ordered Ga₀.₇₅Al₀.₂₅N (Pm, no. 6), (001)-plane biaxial strain: -2.25%
functional: PBEsol
E_strain: 14.27 meV per atom
half-trace of the in-plane stress tensor (compression negative): -9.165 GPa

ordered LaAuGe₀.₅Sn₀.₅ (P3m1, no. 156)
functional: PET-MAD-S 1.6 (machine-learned potential)
frequency of the lowest Γ-point optical mode (negative values denote imaginary frequencies): 31.25 cm^-1

ferroelectric NaNO₂, +0.8% [001] uniaxial strain
functional: BLYP+D3(BJ)
mean atomic volume: 12.9 Å³ per atom
experimental value: unstrained NaNO2 (Imm2): volume = 13.92 Å³/atom (diffraction)

Ti2CN (R-3m), +2% biaxial strain in the (0001) plane
functional: WC
mean density of states in a window of roughly ±0.2 eV centred on EF: 0.338 states/eV per atom
mean Fermi speed: 5.767 10⁵ m/s